Calculated properties

compound, symmetry, system, functional, remark, result, expt.
orthorhombic Zn5CdGeO8, Immm, with the lattice vectors of Zn5CdSnO8, HSE06 hybrid DFT, -, strong-absorption onset (α = 10 μm⁻¹) 4.393 eV; optical reflectivity at a wavelength of 589 nm 10.62 %; refractive index at a wavelength of 589 nm 1.967; optical extinction coefficient at a wavelength of 589 nm 0.000; refractive index at a wavelength of 193 nm 2.195; optical extinction coefficient at a wavelength of 193 nm 0.502, -
tetragonal CoCuAg, I4mm, pressurized to 8 GPa, SevenNet-0 (machine-learned potential), -, volume 12.8 Å^3/atom, -
orthorhombic Ba2Pd3O5, Cmmm, -, MACE-MPA-0 (machine-learned potential), -, volume 16.8 Å^3/atom, -
tetragonal Sr2NbO4, I4/mmm, -, SCAN+rVV10, -, average DOS within approximately ±0.2 eV of the Fermi level 0.405 states/eV per atom, -
tetragonal Ti4Fe5Ga, P4/mmm, -, HSE06 hybrid DFT, -, computed band gap Eg 0.00 eV, -
trigonal CoRuNiSi6, P3m1, -, SCAN, doubtful: it includes the strain energy of another functional's geometry, formation enthalpy -0.38 eV/atom, -
SrS3, Aea2, +1.2% biaxial strain in the (001) plane, r2SCAN meta-GGA, -, harmonic average of the effective mass of holes over crystal directions 0.744 m_e; E_strained − E_unstrained 1.190 meV atom⁻¹; ⟨σ∥⟩ (tension positive) 0.708 GPa, -
tetragonal Ag3CuS2, I4_1/a, under biaxial strain of +1.6% in the (001) plane, AM05, -, computed minimum direct band gap 1.162 eV, "unstrained Ag3CuS2 (jalpaite, I41/amd): band gap = 1.05 eV (298 K, direct)"
monoclinic C6H6S6, P2_1/c, uniaxial strain ε = +2.4% along [010], rVV10, doubtful, harmonic average of the effective mass of holes over crystal directions 3.727 m_e, -
monoclinic MgIn2Se2Te2, C2, -, GGA-PBEsol, without LO-TO splitting, highest Γ-point phonon frequency 263 cm^-1, -
trigonal Pb2CdSnSe4, P3m1, -, DFT-LDA, -, computed band gap Eg 0.75 eV, -
tetragonal Ti5Mo4Ni, P4/mmm, -, EAM (force field), -, G_Hill 75.08 GPa; Hill-averaged Young's modulus 194.9 GPa; second-order elastic constant C11 242.1 GPa; second-order elastic constant C12 125.9 GPa; second-order elastic constant C13 125.6 GPa; second-order elastic constant C33 214.0 GPa, -
cubic Cu2MoO4, Fd-3m, -, LDA+U, doubtful, conduction-band effective mass 2.86 m_e, -
rhombohedral Au3TaS3Te, R3m, -, r2SCAN meta-GGA, -, formation enthalpy -0.39 eV/atom, -
CoNiAg, P3m1, -, GGA-PBEsol, -, computed band gap Eg 0.00 eV, -
tetragonal Ga2SiSe, I-42d, -, r2SCAN meta-GGA, -, formation enthalpy -0.31 eV/atom, -
cubic VSi, Fm-3m, -, AM05, -, average DOS within approximately ±0.2 eV of the Fermi level 0.953 states/eV per atom; mean carrier speed at the Fermi energy 3.684 10⁵ m/s; relative energy vs. the P213 polymorph 526.1 meV atom⁻¹, -
cubic CaMoF6, Fm-3m, -, LAK, -, average DOS within approximately ±0.2 eV of the Fermi level 0.933 states/eV per atom; spin polarisation near the Fermi level 100 %; maximum local spin moment 1.764 Bohr magnetons, -
HP-clinoenstatite magnesium metasilicate, -, [001]–[010] shear strain: +1.8%, GGA-PBEsol, -, computed minimum direct band gap 4.692 eV, "unstrained MgSiO3 (enstatite, Pbca): band gap = 8.8 eV (300 K, normal-incidence specular reflectance)"
Ti2Ru2CoCuAl2, I-4, -, BLYP, -, computed band gap Eg 0.00 eV, -
As2Ga2S3Te3, R3m, -1% biaxial strain in the (0001) plane, r²SCAN+rVV10, -, computed band gap Eg 0.00 eV, -
cubic VRh3, Pm-3m, under biaxial strain of +1.6% in the (001) plane, r²SCAN+rVV10, -, volume 13.6 Å^3/atom, unstrained VRh3 (Pm-3m): volume = 13.55 Å³/atom (diffraction)
trigonal Bi2SiN2O2, P-3m1, -, HSE06 hybrid DFT, -, computed minimum direct band gap 2.123 eV; harmonic average of the effective mass of holes over crystal directions 1.136 m_e; median optical transition energy 5.744 eV, -
monoclinic KNaZn3O4, Cm, under biaxial strain of +0.75% in the (001) plane, r2SCAN meta-GGA, -, conduction-band effective mass 0.29 m_e, -
trigonal Ni2Cu, P-3m1, -, r²SCAN-L, -, volume 11.0 Å^3/atom, -
Ti2Pt2In, P4/mbm, -, r2SCAN meta-GGA, -, formation enthalpy -0.87 eV/atom, -
monoclinic InB2NAsP, Pm, -, r2SCAN meta-GGA, -, crystallographic density Dx 5.132 g/cm^3; mean nearest-neighbour distance 1.878 Å; lattice parameter a 5.846 Å; unit-cell edge length b 3.375 Å; cell length c 8.409 Å; lattice parameter β (conventional cell) 90.05 degrees, -
rhombohedral SrMoF6, R-3, -, vdW-DF-C09, -, average DOS within approximately ±0.2 eV of the Fermi level 0.974 states/eV per atom; spin polarisation near the Fermi level 100 %; maximum local spin moment 1.544 Bohr magnetons, -
rhombohedral RbInBiH, R3m, -, HSE06 hybrid DFT, -, conduction-band effective mass 0.03 m_e, -
tetragonal Nb2WAl, P4/mmm, -, r2SCAN meta-GGA, -, bulk modulus B0 191 GPa, -
orthorhombic TiCu6Al5, Cmmm, -, PET-MAD-S 1.6 (machine-learned potential), doubtful: it relaxed to a cell whose proportions differ from the given one's by over 8%, min. optical phonon freq. at Γ (imag. as negative) 72.52 cm^-1, -
Nb2AlC MAX phase, P6_3/mmc, -, r2SCAN meta-GGA, -, average DOS within approximately ±0.2 eV of the Fermi level 0.373 states/eV per atom; G_Hill 118.5 GPa; Hill-averaged Young's modulus 292.2 GPa; second-order elastic constant C11 321.1 GPa; second-order elastic constant C12 106.3 GPa; second-order elastic constant C13 119.4 GPa, "shear modulus = 117 GPa, Young's modulus = 294 GPa (polycrystal)"